{"formula": "La2NiAlO6", "sg": "R-3", "case": "spins alternating (0001) planes", "xc": "r²SCAN", "volume [Å³/atom]": 11.1}
{"formula": "OsCl₄", "sg": "Cmmm", "case": "+2% biaxial strain in the (001) plane", "xc": "r2SCAN+D3(BJ)", "volume [Å³/atom]": 24.4}
{"formula": "Pt2In", "sg": "P63/mmc", "xc": "optB88-vdW", "remark": "doubtful: it includes the strain energy of another functional's geometry", "formation energy [eV/atom]": -0.31}
{"formula": "V₄W", "sg": "R3̄m", "xc": "r²SCAN", "lattice constant a [Å]": 4.279, "lattice constant c [Å]": 13.08, "density [g/cm³]": 9.310, "mean distance to the nearest neighbour [Å]": 2.590, "shortest distance from V to its first shell of neighbours [Å]": 2.588, "longest distance from V to its first shell of neighbours [Å]": 3.040}
{"formula": "Ca₂H₃Br", "sg": "P3̄m1", "case": "-0.8% uniaxial strain along [0001]", "xc": "GGA-PBEsol", "computed band gap [eV]": 1.38}
{"formula": "ordered Al₀.₆₂₅Ga₀.₃₇₅Sb₀.₅As₀.₅", "sg": "Cm", "xc": "GGA-PBEsol", "bulk modulus [GPa]": 55}
{"formula": "WPt₅", "sg": "P4/mmm", "case": "at 15 GPa", "xc": "r²SCAN", "change in volume [%]": -4.660}
{"formula": "P₄SiSe₈", "sg": "F4̄3m", "xc": "SevenNet-0 (machine-learned potential)", "elastic constant C11 [GPa]": -107.2, "elastic constant C12 [GPa]": 96.60, "elastic constant C44 [GPa]": 1.60}
{"formula": "Ta2Cr", "sg": "I4/mmm", "case": "-0.5% uniaxial strain along [110]", "xc": "r²SCAN", "mean transverse strain [%]": 0.221}
{"formula": "Sc₄AgGa₂In", "sg": "R3̄m", "case": "at 12 GPa", "xc": "GGA-PBEsol", "volume [Å³/atom]": 17.4}
{"formula": "Cu₃VSe₂Te₂", "sg": "I4̄m2", "xc": "PBEsol0", "remark": "doubtful: it includes the strain energy of another functional's geometry", "energy relative to the Cmm2 order [meV/atom]": 5.437}
{"formula": "ZrPt₂S₆", "sg": "C2/m", "xc": "r2SCAN+rVV10", "lattice constant a [Å]": 13.23, "lattice constant b [Å]": 3.588, "lattice constant c [Å]": 7.930, "density [g/cm³]": 6.157, "mean distance to the nearest neighbour [Å]": 2.415, "β of the conventional cell [°]": 105.1}
{"formula": "α-NbO2", "sg": "I41/a", "xc": "MACE-MPA-0 (machine-learned potential)", "volume [Å³/atom]": 12.2, "observed": "volume 11.68 Å³/atom (diffraction)"}
{"formula": "C₁₀H₆Cl₂N₂S₂", "sg": "P1̄", "case": "at 4 GPa", "xc": "r2SCAN+rVV10", "hole mass (harmonic mean over directions) [m_e]": 3.197}
{"formula": "Y3BiO7", "sg": "Cmcm", "xc": "GGA-PBEsol", "volume [Å³/atom]": 13.7}
{"formula": "C₅H₈F₄N₂O", "sg": "C2/c", "case": "at 1.5 GPa", "xc": "rVV10", "remark": "without LO-TO splitting", "highest zone-center phonon frequency [cm-1]": 3060}
{"formula": "ordered In₀.₂₅Al₀.₇₅P", "sg": "Amm2", "case": "+2% biaxial strain in the (100) plane", "xc": "WC", "volume [Å³/atom]": 22.6}
{"formula": "V₂CSb", "sg": "P6₃/mmc", "case": "+4.5% biaxial strain in the (0001) plane", "xc": "HSE", "volume [Å³/atom]": 14.0}
{"formula": "C3H6N8", "sg": "P-1", "xc": "r2SCAN+D4", "remark": "doubtful", "mean electron effective mass [m_e]": 4.13}
{"formula": "FeIr₈", "sg": "I4/mmm", "xc": "r²SCAN", "net magnetic moment [μB/atom]": 0.22}
{"formula": "RbCoBiCl₆", "sg": "P312", "case": "spins alternating (10-11) planes", "xc": "GGA-PBEsol", "volume [Å³/atom]": 30.6}
{"formula": "TbPdAl5", "sg": "P4/mmm", "xc": "r²SCAN", "bulk modulus [GPa]": 96}
{"formula": "Pt₇Pd", "sg": "Fm3̄m", "case": "+0.75% biaxial strain in the (001) plane", "xc": "GFN1-xTB (tight binding)", "volume [Å³/atom]": 17.1}
{"formula": "GaBiSe₂", "sg": "C2/c", "xc": "MACE-MPA-0 (machine-learned potential)", "elastic Debye temperature [K]": 150.1}
{"formula": "WMoS3Se", "case": "sheet, +1% uniaxial strain in its plane, at right angles to a shortest lattice vector", "xc": "WC", "computed smallest direct gap [eV]": 1.639}
{"formula": "YSe2", "sg": "P4/nmm", "xc": "PBEsol+SOC", "density of states within about 0.2 eV of the Fermi level [states/eV per atom]": 0.162}
{"formula": "MgAl₂O₄", "sg": "R3m", "xc": "GW (G0W0 from r2SCAN)", "computed smallest direct gap [eV]": 7.690}
{"formula": "PbHgSe₂", "sg": "Pmc2₁", "xc": "SCAN0", "onset of strong absorption (10 per μm) [eV]": 2.781, "reflectance at 589 nm [%]": 24.29, "refractive index at 589 nm": 2.943, "extinction coefficient at 589 nm": 0.000, "refractive index at 193 nm": 1.485, "extinction coefficient at 193 nm": 1.837}
{"formula": "LuAl₂GaN₄", "sg": "Cmmm", "xc": "revTPSS", "computed band gap [eV]": 2.19}
{"formula": "Li₃SbO₄", "sg": "C2/m", "xc": "optPBE-vdW", "computed band gap [eV]": 2.43}
{"formula": "hcp Mg", "case": "+2% biaxial strain in the (0001) plane", "xc": "r²SCAN", "mean Fermi velocity [10⁵ m/s]": 10.30}
{"formula": "SrSbO3", "sg": "C2/m", "xc": "GGA-PBEsol", "transverse speed of sound in a polycrystal [km/s]": 2.837, "elastic Debye temperature [K]": 391.2}